Benchmark for LaAgSb2 (P4/nmm)

Lattice constant a: calculated: GGA-PBE 4.435 Å; r2SCAN+D4 4.389 Å; GGA-PBEsol 4.377 Å; optB86b-vdW 4.413 Å; revPBE+D3 4.362 Å; r2SCAN+rVV10 4.388 Å; LDA 4.344 Å; AM05 4.379 Å; PBE0 4.386 Å; r²SCAN 4.404 Å; optB88-vdW 4.439 Å; r2SCANh 4.389 Å; HSE06 4.387 Å; rev-vdW-DF2 4.419 Å | experiment: 4.39 Å (tetragonal high-temperature phase); 4.394 Å (tetragonal layered, single crystal, 240 K, single-crystal X-ray diffraction); 4.391 Å (tetragonal ZrCuSi2-type, powder XRD)
Plasma energy: calculated: r²SCAN 4.5 eV; r2SCAN+rVV10, from the Fermi surface 4.37 eV; r2SCAN+rVV10 4.4 eV; PBEsol with spin–orbit coupling 4 eV | experiment: 5.01 eV (single crystal, in the basal plane, 295 K, reflectivity)
Bulk modulus: calculated: r²SCAN 64 GPa; r2SCAN+rVV10 68 GPa; GGA-PBEsol 70.58 GPa; PET-OMAD-S (machine-learned potential) 66.44 GPa; PET-OMat-S (machine-learned potential) 58.3 GPa | experiment: 74 GPa (powder, synchrotron XRD in a diamond anvil cell); 67.5 GPa (tetragonal ZrCuSiAs-type, powder, 300 K, synchrotron XRD under pressure)
Electron-phonon coupling: calculated: PBEsol with spin–orbit coupling 0.31; r²SCAN 0.38 | experiment: 0.34 (single crystal, by McMillan's formula, McMillan formula with onset Tc = 0.29 K)
Lattice constant c: calculated: LAK 11.42 Å; GGA-PBE 10.95 Å; rev-vdW-DF2 10.78 Å; HSE06 11.04 Å; revPBE 11.07 Å; GGA-PBEsol 10.65 Å; SCAN 10.93 Å; vdW-DF-cx 10.66 Å; optB86b-vdW 10.76 Å; PBE0 11.04 Å; LDA 10.55 Å; r2SCANh 11.11 Å; r²SCAN 11.09 Å; optB88-vdW 10.91 Å | experiment: 10.848 Å (tetragonal ZrCuSi2-type, powder XRD); 10.891 Å (tetragonal ZrCuSiAs-type, 300 K, powder XRD)
Superconducting temperature: calculated: PBEsol with spin–orbit coupling 0 K; r²SCAN 0 K | experiment: 0.27 K (within the charge-density-wave state, by relaxation calorimetry, on a single crystal)